* AlN (space group F-43m, #216), [111] axis strained uniaxially by +0.75%: DFT (r2SCAN) atomic volume 10.5 A^3/atom [experimental value: unstrained AlN (P63mc): volume 10.43 Å³/atom (diffraction)]
* Al3CuSc2 (space group P-6m2, #187): SG4 atomic volume 17.3 A^3/atom
* BaGaAs (space group P3m1), on the lattice of BaGaSb: hybrid DFT (HSE06) theoretical direct band gap 1.122 eV
* Hg2Cd2MgTe5 (space group Imm2, #44): hybrid DFT (HSE06) theoretical direct band gap 1.082 eV
* LiGeNO (space group Pmmn): MACE-MPA-0 (machine-learned potential) lowest zone-center optical phonon frequency (negative if imaginary) 164.7 cm⁻¹
* Sm2O2S (space group P-3m1, #164): DFT-PBEsol DOS within ~0.2 eV of EF 2.988 states/eV per atom, spin polarisation near the Fermi level 100 %, highest spin moment of any atom 4.980 μ_B
* Li5NCl2 (space group R-3m, #166): PET-MAD-S 1.6 (machine-learned potential) formation energy from the elements -1.30 eV atom⁻¹
* Na4BaSb2 (space group R-3m), on the lattice of Na4BaAs2: PET-MAD-S 1.6 (machine-learned potential) lowest zone-center optical phonon frequency (negative if imaginary) 37.55 cm⁻¹